First-principles data

formula; symmetry; system; method; cell volume per atom [Å³ per atom]; experimental value
MnCo2Al; I4/mmm; -; GGA-PBEsol; 11.1; -
DyCoGa3; Pm-3m; -; GGA-PBE; 16.8; -
GeSi2N4; R3m; -1.5% uniaxial strain along [0001]; PET-OMat-S (machine-learned potential); 8.9; -
WC-type MoP; -; at 2.5 GPa; PET-MAD-S 1.6 (machine-learned potential); 14.2; MoP (P-6m2) at ambient pressure: volume = 14.35 Å³/atom (diffraction)
Ge9Si2C5; Pm; -; PET-MAD-S 1.6 (machine-learned potential); 16.4; -
Na3LiS4; P-3m1; -2.4% biaxial strain in the (0001) plane; PET-MAD-S 1.6+D3(BJ) (machine-learned potential); 19.1; -
HfTa2NbC4; R3m; -; LAK; 11.7; -
InGa2As3; P3m1; +1.6% biaxial strain in the (10-10) plane; vdW-DF-C09; 25.7; -
NiAg2Al5; Pmm2; -; MACE-MPA-0 (machine-learned potential); 15.6; -
ZrPtSe4; P2/m; at 1 GPa; r2SCAN+D3(BJ); 22.7; -
Nb2CN; C2/m; +4.5% uniaxial strain along [100]; r²SCAN; 11.3; -
beta-BeO; -; -; PET-MAD-S 1.6 (machine-learned potential); 7.1; volume = 6.97 Å³/atom (diffraction)